Simulation summary

At the PBEsol level, tantalum arsenide (I41md, tetragonal) (+1.5% shear strain between [001] and [110]) shows a lowest optical-branch frequency at the BZ center (negative for an imaginary mode) of 125.3 cm^-1.
At the HSE06 level, WCuIrRh (F222, orthorhombic) shows a D(E) averaged from about 0.4 eV below to about 0.4 eV above E_F of 0.332 states/eV per atom.
At the PET-OMAD-S (machine-learned potential) level, MgY4Zn2Al (R-3m, rhombohedral) shows an incompressibility of 54 GPa.
According to GFN1-xTB (tight binding), TiMo2S5Se (P3m1, trigonal) (remark: doubtful: it relaxed to a cell whose proportions differ from the given one's by over 8%) has a Voigt–Reuss–Hill shear modulus of 22.09 GPa, a VRH-averaged elastic modulus E of 58.15 GPa, an elastic modulus C11 of 140.6 GPa, an elastic modulus C12 of 44.91 GPa and an elastic modulus C13 of 14.09 GPa.
At the PBEsol level, RbMg4Sb3 (P4/mmm, tetragonal) (remark: without LO-TO splitting) shows a top zone-centre optical mode of 273 cm^-1.
At the HSE06 level, Cs2AuH5 (I4mm, tetragonal) shows a lattice parameter a of 6.309 Å, a cell length c of 9.457 Å, a density of 4.127 g/cc and an avg. NN distance r_NN of 2.058 Å.
At the r2SCAN+SOC level, Zr4PdPtSi4 (C2/m, monoclinic) shows an E_f of -1.0 eV/atom.
According to r2SCANh, thortveitite-type indium disilicate (-1.6% uniaxial strain along [010]) has a computed minimum vertical band gap of 4.624 eV.
According to r2SCAN, ScPtCd (I4mm, tetragonal) has an E_f of -0.9 eV/atom.
At the r2SCAN level, ordered HgS0.25Te0.75 (P3m1, trigonal) (remark: without LO-TO splitting) shows a top zone-centre optical mode of 237 cm^-1.
According to r2SCAN+SOC, Cu3SbSe4 (I-42m) (remark: doubtful: it includes the strain energy of another functional's geometry) has an E_f of -0.2 eV/atom. In the lab, it shows a formation enthalpy of -178.6 kJ/mol (powder, 298 K, EMF).
According to r2SCAN+D3(BJ), La2ScSbTe6 (Cm, monoclinic) has a mean atomic volume of 36 Å³ per atom.
At the HSE06 level, TiAuGa (F-43m, cubic) (on the lattice of HfAuGa) shows a computed E_gap of 0.9 eV.
At the r2SCAN+rVV10 level, ordered Cd0.25Hg0.375Zn0.375Se (P3m1, trigonal) shows a mean atomic volume of 26 Å³ per atom.
At the DD-PBE0+SOC level, Sr6HfO8 (Fm-3m, cubic) shows a computed minimum vertical band gap of 6.244 eV.
At the HISS+SOC level, ordered In0.5Ga2.5BP4 (R3m, rhombohedral) (on the lattice of InGa5B2As8) shows a computed E_gap of 1.0 eV.
At the LDA level, aluminum selenide (R-3c, rhombohedral) (remark: doubtful: it includes the strain energy of another functional's geometry) shows an E_f of -0.8 eV/atom. In the lab, Al2Se3 (Cc) shows a formation enthalpy of -566.8 kJ/mol (powder, 298 K, tabulated standard enthalpy of formation).
According to PBEsol, Mg2AuGa3 (Pmm2, orthorhombic) (remark: without LO-TO splitting) has a top zone-centre optical mode of 237 cm^-1.
At the r2SCAN+SOC level, ordered ZrTa0.5Nb0.5Ge (Immm, orthorhombic) shows an E_f of -0.8 eV/atom.
According to r2SCAN+rVV10, MnCuZn6 (P4/mmm, tetragonal) has a mean atomic volume of 13 Å³ per atom.
According to WC, AlGeP (P3m1) (remark: doubtful: it includes the strain energy of another functional's geometry) has an E_f of -0.3 eV/atom.
At the r2SCAN+D3(BJ) level, K2Bi2O2SSe (P4mm, tetragonal) shows a lowest optical-branch frequency at the BZ center (negative for an imaginary mode) of -57.99 cm^-1.
At the PET-OMAD-S (machine-learned potential) level, HfGe (P21/m, monoclinic) shows a maximum zone-centre vibrational frequency of the computational cell of 235.9 cm^-1.
At the MACE-MPA-0 (machine-learned potential) level, CuAu-type copper indium sulfide (+2% biaxial strain in the (100) plane) shows a strain energy of 5.918 meV/atom and a direction-averaged in-plane stress σ_ip (positive for tension) of 2.140 GPa.